Simulation summary

At the PBEsol level, AgBiO₂ (P4mm) (1.5 GPa) shows a cell volume per atom of 15 Å3/atom.

According to LAK, Ba₂ClCuO₂ (R3̄m) (-2% biaxial strain parallel to (0001)) has a theoretical E_g (direct) of 2.819 eV.

According to SevenNet-l3i5 (machine-learned potential), Fe2CoNi (P2/m) has an isotropic shear modulus μ (Hill approximation) of 74.06 GPa, a VRH Young's modulus of 200.1 GPa, a Poisson's ratio ν_H in the Hill approximation of 0.351, a longitudinal acoustic velocity (polycrystalline average) of 6.184 km s⁻¹, a polycrystalline transverse sound velocity of 2.965 km s⁻¹ and an elastic-constant Debye temperature T_D of 442.3 K.

According to r2SCAN, α-BiFeO₃ (2.5 GPa) has a minimum optical phonon frequency ω_min at the Γ point (imaginary modes negative) of 86.28 1/cm.

According to PBEsol, zinc-blende BeSe (F-43m) (+3% shear strain between [110] and [001]) has a static dielectric constant κ of 8.

According to GFN1-xTB (tight binding), GeSi (Pmma) (-2.4% axial strain in the [001] direction) (remark: without LO-TO splitting) has a highest optical phonon frequency at Γ of 441 1/cm. Experimentally, Si0.5Ge0.5 (diamond-type random alloy, Fd-3m) has a highest zone-centre phonon of 490 cm⁻¹ (film, 300 K, Raman scattering).

According to PBE, Al₃GaO₆ (R32) (ordered R32 structure with 50% unlike-atom pairs) has an energy relative to the R3 ordering of 7.438 meV atom⁻¹.

At the PBE level, Zr3TiGaAl3 (Pm) shows a cell volume per atom of 18 Å3/atom.

At the HSE06@PBE level, thortveitite-type In₂O₇Si₂ (-1% biaxial strain parallel to (001)) shows a theoretical band gap of 4.8 eV.

At the PBEsol level, AlB₂In₃N₆ (P31m) (remark: doubtful: it includes the strain energy of another functional's geometry) shows a ΔH_f of -0.2 eV per atom.

According to GFN1-xTB (tight binding), wurtzite GaN (P63mc) (at 10 GPa) has a cell volume per atom of 12 Å3/atom. As measured, GaN (P63mc) at ambient pressure has a volume of 11.52 Å³/atom (diffraction).

At the PBE level, Hf₂NbO₈Ti (P4̄2m) (remark: doubtful) shows a DOS near E_F (about ±0.4 eV) of 0.222 states/eV per atom and a spin polarization near the Fermi level of 51.68 %.

According to SevenNet-0 (machine-learned potential), Al₃Co₂CuRu₂ (P2/m) (-1.5% biaxial strain parallel to (001)) has a cell volume per atom of 13 Å3/atom.

According to PET-MAD-S 1.6 (machine-learned potential), CaZn₂ (Imma) (2 GPa) has a cell volume per atom of 20 Å3/atom.

At the LDA level, Hf₂IrNbO₈ (Cmm2) (-2.4% axial strain in the [100] direction) (remark: doubtful) shows an electron effective mass of 0.65 m_0.

At the r2SCAN level, B₂Fe₃Ni (Cmcm) (+2% (001) biaxial strain, out-of-plane dimension fixed) shows a DOS near E_F (about ±0.4 eV) of 0.494 states/eV per atom, a spin polarization near the Fermi level of -43.63 %, a maximum atom-resolved spin moment of 2.615 μB, an E(ε) − E(0) of 12.04 meV atom⁻¹ and a mean in-plane stress σ_∥ (positive = tensile) of 10.12 GPa.

According to SevenNet-0 (machine-learned potential), PdPtTe₂ (P3̄m1) has an isotropic shear modulus μ (Hill approximation) of 8.38 GPa, a VRH Young's modulus of 24.48 GPa, a C11 of 118.2 GPa, a C12 of 100.5 GPa, a C13 of 92.99 GPa and a C33 of 116.8 GPa.

According to PBEsol, rock-salt TiN (Fm-3m) (+1.5% biaxial strain in the (001) plane) has a theoretical density of 5.400 g/cm³, an average nearest-neighbor distance of 2.089 angstrom, a distance from titanium to the closest atom in its first coordination shell of 2.089 angstrom, a longest center-to-vertex distance in the Ti coordination polyhedron of 2.134 angstrom and a perpendicular strain ε_⊥ along the (001) normal of -0.612 %. When unstrained TiN (face-centred cubic, Fm-3m) is measured, the density is 5.4 g/cm³ (298 K).

At the rev-vdW-DF2 level, WHfSe4 (P3m1) shows a cell volume per atom of 23 Å3/atom.

According to MACE-MPA-0 (machine-learned potential), beta-GaLiO₂ has a cell volume per atom of 11 Å3/atom. In the lab, GaLiO2 (Pna21) shows a volume of 10.75 Å³/atom (diffraction).

According to Stillinger-Weber (force field), CdHg₄S₅ (I4̄m2) has a cell volume per atom of 25 Å3/atom.

According to PBEsol, a two-dimensional structure of SSeTi (fixed SnSSe cell) has a theoretical band gap of 0.6 eV.

At the r2SCAN level, a sheet of GaTe shows an electron effective mass of 0.27 m_0.

At the PBE level, CdN₂Sn (R3m) shows a theoretical density of 6.598 g/cm³, an average nearest-neighbor distance of 2.108 angstrom, an a of 3.561 angstrom, a c-axis length of 17.81 angstrom and an avg. NN distance at the Cd site (4 neighbors) of 2.247 angstrom.

According to PBE, Ge₆PbSi (Amm2) (+1.6% axial strain in the [010] direction) (remark: doubtful: the k-mesh, or the interpolation on it, may be too coarse) has a DOS near E_F (about ±0.2 eV) of 0.097 states/eV per atom.

At the LDA level, Cl₃ILiNa₃ (R3m) shows a theoretical band gap of 2.7 eV.

At the PBEsol level, Hf₂O₆Zr (C222) shows a ΔH_f of -3.3 eV per atom.

At the PBEsol level, ilmenite-type CdO₃Sn (+3% axial strain in the [0001] direction) shows a theoretical band gap of 1.2 eV. When unstrained CdO3Sn (ilmenite, R-3) is measured, the band gap is 3.07 eV.

At the SevenNet-l3i5 (machine-learned potential) level, Ba2ZrSnO6 (Fm-3m) shows a cell volume per atom of 15 Å3/atom.

At the PBE level, CoPdPtZn (Pmm2) (-1% biaxial strain parallel to (100)) shows an a of 2.809 angstrom, a lattice parameter b of 3.582 angstrom, a c-axis length of 5.517 angstrom, a theoretical density of 12.74 g/cm³, an average nearest-neighbor distance of 2.636 angstrom and a distance from palladium to the closest atom in its first coordination shell of 2.655 angstrom.

According to PBEsol, a two-dimensional structure of CdH₄MgO₄ (biaxial in-plane strain ε = +2%) has an E(ε) − E(0) of 3.121 meV atom⁻¹ and a mean normal membrane stress (tension positive) of 1.498 N/m.

According to HSE06@PBE, Cl₃In (R3̄c) has a theoretical band gap of 3.3 eV.